## Pb<sub>3</sub>HfTi<sub>2</sub>O<sub>9</sub> in Pm, monoclinic
MACE-MPA-0 (machine-learned potential) results
G<sub>VRH</sub>: 28.64 GPa
E<sub>VRH</sub>: 73.98 GPa
isotropic Poisson ratio (VRH): 0.291
longitudinal sound speed in the polycrystalline material: 3.486 km/s
v<sub>t</sub> (polycrystal): 1.891 km/s
elastic-constant Debye temperature T<sub>D</sub>: 258.4 K

## TiRuFeGe in F-43m, cubic
MACE-MPA-0 (machine-learned potential) results
G<sub>VRH</sub>: 111.6 GPa
E<sub>VRH</sub>: 293.2 GPa
elastic stiffness constant C<sub>11</sub>: 412.6 GPa
elastic stiffness constant C<sub>12</sub>: 187.8 GPa
elastic stiffness constant C<sub>44</sub>: 111.0 GPa
isotropic Poisson ratio (VRH): 0.314

## Cs<sub>2</sub>RbAsF<sub>6</sub> in Fm-3m, cubic
PET-MAD-S 1.6 (machine-learned potential) results
G<sub>VRH</sub>: 13.99 GPa
E<sub>VRH</sub>: 36.92 GPa
elastic stiffness constant C<sub>11</sub>: 73.77 GPa
elastic stiffness constant C<sub>12</sub>: 14.26 GPa
elastic stiffness constant C<sub>44</sub>: 7.98 GPa
isotropic Poisson ratio (VRH): 0.320

## Ru2NdAsP in No. 107
PET-OMat-S (machine-learned potential) results
G<sub>VRH</sub>: 62.58 GPa
E<sub>VRH</sub>: 157.6 GPa
elastic stiffness constant C<sub>11</sub>: 251.9 GPa
elastic stiffness constant C<sub>12</sub>: 111.4 GPa
elastic stiffness constant C<sub>13</sub>: 64.23 GPa
elastic stiffness constant C<sub>33</sub>: 108.8 GPa

## Zr<sub>2</sub>Pd<sub>2</sub>InAs in I-42d, tetragonal
PET-OMAD-S (machine-learned potential) results
G<sub>VRH</sub>: 48.79 GPa
E<sub>VRH</sub>: 129.8 GPa
elastic stiffness constant C<sub>11</sub>: 179.4 GPa
elastic stiffness constant C<sub>12</sub>: 100.2 GPa
elastic stiffness constant C<sub>13</sub>: 102.2 GPa
elastic stiffness constant C<sub>33</sub>: 175.9 GPa

## MgTl<sub>2</sub>CdF<sub>6</sub> in P4/mmm, tetragonal
GGA-PBEsol results
G<sub>VRH</sub>: 25.50 GPa
E<sub>VRH</sub>: 68.35 GPa
elastic stiffness constant C<sub>11</sub>: 123.9 GPa
elastic stiffness constant C<sub>12</sub>: 47.47 GPa
elastic stiffness constant C<sub>13</sub>: 44.77 GPa

## Zn<sub>7</sub>S<sub>2</sub>Se<sub>2</sub>Te<sub>3</sub> in R3m, rhombohedral
PET-OMat-S+D3(BJ) (machine-learned potential) results
G<sub>VRH</sub>: 25.46 GPa
E<sub>VRH</sub>: 66.50 GPa
elastic stiffness constant C<sub>11</sub>: 96.73 GPa
elastic stiffness constant C<sub>12</sub>: 38.12 GPa
elastic stiffness constant C<sub>13</sub>: 33.88 GPa
elastic stiffness constant C<sub>33</sub>: 109.1 GPa

## MoN in Pnma, orthorhombic
SevenNet-0 (machine-learned potential) results
G<sub>VRH</sub>: 138.2 GPa
E<sub>VRH</sub>: 365.8 GPa
ΔE (vs. P63/mmc phase): -41.90 meV/atom
isotropic Poisson ratio (VRH): 0.323
longitudinal sound speed in the polycrystalline material: 7.712 km/s
v<sub>t</sub> (polycrystal): 3.940 km/s
expt.: MoN (P63mc): shear modulus = 190 GPa (ultrasonic sound velocities)

## Ti<sub>6</sub>SnBi<sub>2</sub> in P-62m, hexagonal
GGA-PBEsol results
G<sub>VRH</sub>: 29.82 GPa
E<sub>VRH</sub>: 82.13 GPa
elastic stiffness constant C<sub>11</sub>: 154.4 GPa
elastic stiffness constant C<sub>12</sub>: 116.0 GPa
elastic stiffness constant C<sub>13</sub>: 83.64 GPa
elastic stiffness constant C<sub>33</sub>: 137.0 GPa

## Ti<sub>4</sub>N<sub>2</sub>O<sub>5</sub> in I4cm, tetragonal
MACE-MPA-0 (machine-learned potential) results
G<sub>VRH</sub>: 93.46 GPa
E<sub>VRH</sub>: 241.8 GPa
elastic stiffness constant C<sub>11</sub>: 380.2 GPa
elastic stiffness constant C<sub>12</sub>: 119.7 GPa
elastic stiffness constant C<sub>13</sub>: 89.12 GPa
elastic stiffness constant C<sub>33</sub>: 402.5 GPa

## V3Mn4Si in R-3m
PET-OMat-S (machine-learned potential) results
G<sub>VRH</sub>: 120.2 GPa
E<sub>VRH</sub>: 302.6 GPa
elastic stiffness constant C<sub>11</sub>: 367.7 GPa
elastic stiffness constant C<sub>12</sub>: 129.4 GPa
elastic stiffness constant C<sub>13</sub>: 135.0 GPa
elastic stiffness constant C<sub>33</sub>: 346.6 GPa

## Ti4Pd4AgAu3 in Imm2
PET-OMat-S (machine-learned potential) results
G<sub>VRH</sub>: 46.43 GPa
E<sub>VRH</sub>: 126.3 GPa
isotropic Poisson ratio (VRH): 0.360
longitudinal sound speed in the polycrystalline material: 4.360 km/s
v<sub>t</sub> (polycrystal): 2.040 km/s
elastic-constant Debye temperature T<sub>D</sub>: 269.6 K

## V<sub>4</sub>WC<sub>4</sub>P in R-3m, rhombohedral
PET-MAD-S 1.6 (machine-learned potential) results
G<sub>VRH</sub>: 141.8 GPa
E<sub>VRH</sub>: 358.8 GPa
elastic stiffness constant C<sub>11</sub>: 437.0 GPa
elastic stiffness constant C<sub>12</sub>: 157.6 GPa
elastic stiffness constant C<sub>13</sub>: 173.4 GPa
elastic stiffness constant C<sub>33</sub>: 410.5 GPa

## RbTl<sub>3</sub>I<sub>4</sub> in Cmmm, orthorhombic
GGA-PBEsol results
G<sub>VRH</sub>: 6.48 GPa
E<sub>VRH</sub>: 17.13 GPa
isotropic Poisson ratio (VRH): 0.322
longitudinal sound speed in the polycrystalline material: 2.051 km/s
v<sub>t</sub> (polycrystal): 1.050 km/s

## HfTa4W5 in P4/mmm
PET-OMAD-S (machine-learned potential) results
G<sub>VRH</sub>: 53.38 GPa
E<sub>VRH</sub>: 147.8 GPa
elastic stiffness constant C<sub>11</sub>: 280.6 GPa
elastic stiffness constant C<sub>12</sub>: 182.7 GPa
elastic stiffness constant C<sub>13</sub>: 176.4 GPa
elastic stiffness constant C<sub>33</sub>: 279.9 GPa

## Ti<sub>2</sub>CoZn in P4/mmm, tetragonal
PET-OMat-S (machine-learned potential) results
G<sub>VRH</sub>: 34.23 GPa
E<sub>VRH</sub>: 94.60 GPa
elastic stiffness constant C<sub>11</sub>: 171.1 GPa
elastic stiffness constant C<sub>12</sub>: 121.3 GPa
elastic stiffness constant C<sub>13</sub>: 116.7 GPa
elastic stiffness constant C<sub>33</sub>: 154.7 GPa

## Ag<sub>2</sub>CdSiTe<sub>4</sub> in Ama2, orthorhombic
PET-OMat-S (machine-learned potential) results
G<sub>VRH</sub>: 7.77 GPa
E<sub>VRH</sub>: 21.65 GPa
Γ-point frequency of the computational cell's topmost phonon branch: 303.2 cm-1
ΔE vs. I-42m order: 82.45 meV/atom
isotropic Poisson ratio (VRH): 0.392
longitudinal sound speed in the polycrystalline material: 2.830 km/s

## double perovskite Cs<sub>2</sub>CuBiCl<sub>6</sub> in Fm-3m, cubic
r²SCAN results
G<sub>VRH</sub>: 9.63 GPa
E<sub>VRH</sub>: 26.38 GPa
isotropic Poisson ratio (VRH): 0.370
longitudinal sound speed in the polycrystalline material: 3.290 km/s
v<sub>t</sub> (polycrystal): 1.492 km/s

## LaLuMn<sub>2</sub>Al<sub>6</sub> in Fm-3m, cubic
MACE-MPA-0 (machine-learned potential) results
G<sub>VRH</sub>: 51.09 GPa
E<sub>VRH</sub>: 128.4 GPa
elastic stiffness constant C<sub>11</sub>: 216.9 GPa
elastic stiffness constant C<sub>12</sub>: 23.52 GPa
elastic stiffness constant C<sub>44</sub>: 32.35 GPa
isotropic Poisson ratio (VRH): 0.257

## CSe<sub>2</sub> in P4<sub>2</sub>/mnm, tetragonal
rVV10 results
G<sub>VRH</sub>: 2.08 GPa
E<sub>VRH</sub>: 5.74 GPa
elastic stiffness constant C<sub>11</sub>: 8.33 GPa
elastic stiffness constant C<sub>12</sub>: 7.15 GPa
elastic stiffness constant C<sub>13</sub>: 7.88 GPa

## FeAg<sub>2</sub> in Pnma, orthorhombic
MACE-MPA-0 (machine-learned potential) results
G<sub>VRH</sub>: 30.00 GPa
E<sub>VRH</sub>: 81.40 GPa
isotropic Poisson ratio (VRH): 0.357
longitudinal sound speed in the polycrystalline material: 3.816 km/s
v<sub>t</sub> (polycrystal): 1.802 km/s
elastic-constant Debye temperature T<sub>D</sub>: 238.2 K

## ZnGa<sub>2</sub>GeO<sub>6</sub> in R3, rhombohedral, cell parameters taken from ZnIn<sub>2</sub>GeO<sub>6</sub>
SevenNet-l3i5+D3(BJ) (machine-learned potential) results
G<sub>VRH</sub>: 37.84 GPa
E<sub>VRH</sub>: 81.07 GPa
elastic stiffness constant C<sub>11</sub>: 171.8 GPa
elastic stiffness constant C<sub>12</sub>: 65.77 GPa
elastic stiffness constant C<sub>13</sub>: -35.08 GPa
elastic stiffness constant C<sub>33</sub>: 51.11 GPa

## Li<sub>2</sub>Ge<sub>2</sub>Se<sub>3</sub> in C2/m, monoclinic
GGA-PBEsol results
G<sub>VRH</sub>: 16.65 GPa
E<sub>VRH</sub>: 41.17 GPa
isotropic Poisson ratio (VRH): 0.236
longitudinal sound speed in the polycrystalline material: 3.453 km/s
v<sub>t</sub> (polycrystal): 2.029 km/s

## PuFe<sub>3</sub>B<sub>2</sub> in P6/mmm, hexagonal
MACE-MPA-0 (machine-learned potential) results
G<sub>VRH</sub>: 104.9 GPa
E<sub>VRH</sub>: 273.0 GPa
elastic stiffness constant C<sub>11</sub>: 366.2 GPa
elastic stiffness constant C<sub>12</sub>: 150.1 GPa
elastic stiffness constant C<sub>13</sub>: 184.4 GPa
elastic stiffness constant C<sub>33</sub>: 295.2 GPa